Computed values

Formula	Symmetry	System	experiment	Theory	Volume per atom [A^3/atom]
AlBN2	P3m1	+1.2% uniaxial strain along [0001]	-	PBE	8.5
AlN	F-43m	-	AlN (P63mc): volume = 10.43 Å³/atom (diffraction)	PBE	10.7
B3 magnesium monoxide	-	-	MgO (Fm-3m): volume = 9.34 Å³/atom (diffraction)	rigid-ion Morse (force field)	12.1
cubic caesium lead bromide	Pm-3m	biaxially strained by +2% in the (111) plane	unstrained CsPbBr3 (Pm-3m): volume = 40.45 Å³/atom (diffraction)	SCAN	42.0